formula  system  method  remark  ΔE_f [eV]  measured
bcc Nb  V_Nb^0, 32-atom cell, from the pure elements  DFT-PBEsol  doubtful: it includes the strain energy of another functional's geometry  2.9  Nb (Im-3m): vacancy formation energy 2.65 eV (by positron annihilation)